DFT results

TiS2 (P-3m1), +2.25% uniaxial strain along [11-20] by SCAN (remark: doubtful) -> density of states within about 0.2 eV of the Fermi level 0.086 states/eV per atom
ordered W$_{0.5}$Mo$_{0.5}$N (P$\bar{3}$m1, No. 164) by PET-OMat-S (machine-learned potential) (remark: without LO-TO splitting) -> top optical phonon 566 cm-1
altaite (lead telluride) by PET-OMat-S (machine-learned potential) -> shear modulus (Hill average) 17.64 GPa, Young's modulus (Hill average) 45.68 GPa, elastic constant C11 89.73 GPa, elastic constant C12 10.73 GPa, elastic constant C44 9.58 GPa, Poisson's ratio (Hill average) 0.295; vs lab value: shear modulus = 22.6 GPa, Young's modulus = 56.9 GPa, C11 = 107 GPa (rocksalt), C12 = 7.65 GPa (303.2 K, measured by Houston et al.), C44 = 13.43 GPa (single crystal, 303.2 K), Poisson's ratio = 0.28 (300 K, ultrasonic pulse-echo)
BaYFe$_{3}$O$_{7}$ (Cmm2, No. 35) by PBE+U -> volume 15.3 Å³/atom
scandium tantalate (ScTaO$_{4}$) (I$\bar{4}$m2, No. 119), +3% uniaxial strain along [100], other dimensions held by AM05 -> hole mass (harmonic mean over directions) 3.024 m_e, energy relative to the unstrained cell 13.45 meV/atom, uniaxial stress, positive in tension 10.40 GPa
TaGe (F$\bar{4}$3m, No. 216) by GGA-PBEsol -> volume 24.1 Å³/atom
ordered Al$_{1.75}$Ga$_{0.25}$NP (Pm, No. 6), +4.5% shear strain between [010] and [001] by GGA-PBEsol -> computed band gap 0.00 eV
L12 NiPt$_{3}$ by GGA-PBE -> lattice constant a 3.874 Å, density 18.39 g/cm³, mean distance to the nearest neighbour 2.739 Å, shortest distance from Pt to its first shell of neighbours 2.739 Å, longest distance from Pt to its first shell of neighbours 2.739 Å
potassium hexabromoselenate (K$_{2}$SeBr$_{6}$) (Fm$\bar{3}$m, No. 225), +1% uniaxial strain along [110], other dimensions held by rSCAN (remark: doubtful) -> mean electron mass 0.36 m_e
ordered TaW$_{0.5}$Mo$_{0.5}$Se$_{4}$ (Pmm2, No. 25), +3.6% biaxial strain in the (010) plane by PBE+D3(BJ) -> volume 21.7 Å³/atom
RuAl2 (I4/mmm), -1% uniaxial strain along [100] by GGA-PBE -> lattice constant c 8.493 Å, density 6.154 g/cm³, mean distance to the nearest neighbour 2.599 Å, shortest distance from Ru to its first shell of neighbours 2.599 Å, longest distance from Ru to its first shell of neighbours 3.159 Å, mean transverse strain 0.284 %; vs lab value: unstrained RuAl2 (Fddd): density = 6.206 g/cm³ (X-ray)
ordered Ge$_{0.25}$Si$_{0.75}$ (Cm, No. 8) by HSE06@PBE -> computed band gap 1.11 eV
ordered Cd$_{0.6}$Hg$_{0.4}$Te (R3m, No. 160), +2% biaxial strain in the (100) plane by MACE-MPA-0 (machine-learned potential) -> volume 37.8 Å³/atom
Ga3AlAs4 (P3m1), at 2 GPa by HSEsol -> computed band gap 1.32 eV; vs lab value: Ga0.75Al0.25As (alloy, F-43m): band gap = 1.81 eV (film, 300 K, direct, reflectivity)
tetragonal PbTiO3 (P4mm), -1.2% biaxial strain in the (100) plane by GGA-PBE (remark: without LO-TO splitting) -> top optical phonon 743 cm-1; vs lab value: unstrained PbTiO3 (tetragonal, P4mm): highest zone-centre phonon = 794 cm⁻¹ (single crystal, A1(LO3) mode, Raman)
La$_{2}$ScAlO$_{6}$ (P4/mmm, No. 123) by GGA-PBE -> hole mass (harmonic mean over directions) 0.769 m_e